Computed values

Formula  Space group  measured  Theory  Volume [Å³/atom]
LiNbO3-type ZnSnO3  R3c  -  DFT (r2SCAN)  11.3
Sn2GeS2Se4  Cm  -  PBE+D3(BJ)  23.4
NbTaN2  P-6  -  DFT (PBE)  11.5
TiZrO4  Pmc21  -  DFT (PBE)  19.0
EuGe2-type CaSi2  P-3m1  volume = 22.25 Å³/atom (diffraction)  PET-OMAD-S (machine-learned potential)  20.7
CoZn  P6/mmm  -  DFT (PBE)  14.5
Cd2H3F  Pn-3m  -  DFT (r2SCAN)  11.7
Y2BiO2  I4/mmm  -  DFT (LDA)  19.0
HfTaC2  R-3m  -  DFT (PBEsol)  11.5
VO2(B)  C2/m  volume = 11.42 Å³/atom (diffraction)  DFT (PBE)  11.4
Ba2ZrTiO6  P4mm  -  DFT (r2SCAN)  14.0
AlGaN2  Pmn21  -  PET-OMat-S (machine-learned potential)  11.2
Mg3CuO4  Pm-3m  -  DFT (PBE)  9.6
theta-TaN  -  volume = 10.78 Å³/atom (diffraction)  SevenNet-0 (machine-learned potential)  10.9
tetragonal TiCaO3  -  volume = 11.76 Å³/atom (298 K, diffraction)  PET-MAD-S 1.6 (machine-learned potential)  11.2
Hg4Zn2SeS2Te3  Pm  -  Stillinger-Weber (force field)  27.7
CSi3  C2/m  -  GFN1-xTB (tight binding)  16.9
face-centered tetragonal In  -  volume = 26.14 Å³/atom (diffraction)  DFT (PBEsol)  25.6
double perovskite Cs2AgInBr6  Fm-3m  -  PET-OMat-S+D3(BJ) (machine-learned potential)  33.6
AlIn2P2As  P3m1  -  PET-OMat-S (machine-learned potential)  25.4
YCI  C2/m  volume = 24.03 Å³/atom (diffraction)  rev-vdW-DF2  24.4
In2B2As3P  Fmm2  -  DFT (PBE)  20.1
BaPbHfSnO6  I-4  -  DFT (PBE)  14.3
GeSn3Si2N8  Pm  -  DFT (PBEsol)  13.7
HgCuAuI4  P222  -  MACE-MPA-0 (machine-learned potential)  37.6
Al4Sb3As  P-43m  -  PET-OMat-S+D3(BJ) (machine-learned potential)  27.5
Ga3In3SbAs5  Cm  -  PET-MAD-S 1.6 (machine-learned potential)  26.6
NbZr4C3N2  Imm2  -  PET-MAD-S 1.6 (machine-learned potential)  12.4
Al4NiCu3  Im-3m  -  DFT (LDA)  12.1
TiSrO3  R3m  TiSrO3 (Pm-3m): volume = 11.91 Å³/atom (diffraction)  PET-OMat-S (machine-learned potential)  12.4
Al2GaP3  P3m1  -  PET-OMAD-S (machine-learned potential)  20.3
SiGe5C2  P-42m  -  PET-OMat-S (machine-learned potential)  17.1